DFT results

Calculations on a sheet of CuAlTe2 (+6% uniaxial strain in its plane, at right angles to a shortest lattice vector, other dimensions held) with GLLB-SC yield an electron effective mass m* of 0.21 m₀. As measured, CrSi2 (P6422) has a bulk modulus of 172 GPa (single crystal). Calculations on hexagonal CrSi2 [P6422] with DFT (r2SCAN) yield a bulk modulus K of 220 GPa. Calculations on In2GaN3 [Pm] (-1.2% uniaxial strain along [010]) with DFT (PBEsol) yield an a-axis length of 5.956 Å, a b-axis length of 3.358 Å, a c lattice constant of 8.382 Å, a mass per unit volume of 6.764 g/cm^3, an average nearest-neighbor distance of 2.032 Å and a shortest center-to-vertex distance in the Ga coordination polyhedron of 1.957 Å. With DFT (r2SCAN), we obtain for rhombohedral BiSe2Tl [R-3m] (on the lattice of TlBiS2) (remark: without LO-TO splitting) a highest Γ-point phonon frequency of 161 cm⁻¹.